First-principles data

compound & symmetry & theory & ΔE$_{f}$ [eV per atom] & lab value \\
\hline
hexagonal Al$_{3}$Ti$_{2}$C$_{4}$ & P6$_{3}$/mmc & r²SCAN & -0.5 & - \\
hexagonal AuMgGd & P$\bar{6}$2m & r²SCAN & -0.7 & - \\
scheelite HfGeO$_{4}$ & - & r2SCAN+rVV10 & -2.9 & - \\
Sn4Se3S & R3m & HSE06 & -0.4 & - \\
lakargiite (ZrCaO$_{3}$) & - & r2SCAN+rVV10 & -3.7 & formation enthalpy = -1767 kJ/mol (298 K, Kubaschewski's thermochemical tables) \\
orthorhombic MoNb$_{2}$Ti & Immm & r²SCAN & -0.1 & - \\
rhombohedral AlCdSbSe & R3m & r²SCAN & -0.5 & - \\
tetragonal TiHf$_{2}$Si$_{2}$ & P4/mbm & r²SCAN & -0.8 & - \\
La3BeScS7 & P63 & HSE06 & -2.1 & - \\
orthorhombic IrHo$_{2}$Ge & Amm2 & r²SCAN & -1.0 & - \\
Ti15SiO32 & P1 & r²SCAN & -3.2 & - \\
monoclinic SrSb$_{2}$ & P2$_{1}$/m & r2SCAN+rVV10 & -0.8 & - \\